Computed values

crystal	symmetry	case	method	remark	result	experiment
BiNbO4	Pnna, No. 52	-	r2SCAN	-	calculated band gap 3.48 eV	band gap 3.08 eV (powder, diffuse reflectance)
MnFeNi4Pt2	P-4m2	-	PET-OMat-S (machine-learned potential)	-	shear modulus (Hill average) 89.36 GPa; Young's modulus (Hill average) 223.2 GPa; elastic constant C11 218.9 GPa; elastic constant C12 111.1 GPa; elastic constant C13 110.5 GPa; elastic constant C33 233.1 GPa	-
TiRuIrAl	P4mm, No. 99	-	PET-OMat-S (machine-learned potential)	-	volume 14.2 Å³/atom	-
Pb2BiSbS6	C2/m, No. 12	-	RPBE	-	volume 27.8 Å³/atom	-
CePbAl2O6	R32, No. 155	-3.6% equibiaxial strain in (0001)	HSE06	doubtful: the step to a band edge, which was taken from another method's bands, may not hold here	calculated smallest direct gap 1.167 eV	-
RbScFeN2	P-4m2, No. 115	-	PBE	not the ground state	net magnetic moment 0.44 μB/atom	-
TiN	-	+2% equibiaxial strain in (001)	MEAM (force field)	without LO-TO splitting	highest zone-center phonon frequency 519 cm-1	-
In3AlN4	Pm, No. 6	biaxially strained by +1.5% in the (100) plane, cell otherwise fixed	PBE0@PBE	-	calculated band gap 1.88 eV	-